First-principles data

C18H10Cl2O2S2 (P-1) by rev-vdW-DF2 -> calculated E_g (direct) 1.289 eV; vs experiment: optical gap 2.08 eV (295 K, optical spectroscopy)
In5Sn3 (P4/mmm) by PBEsol -> average volume per atom 25.9 Å³ per atom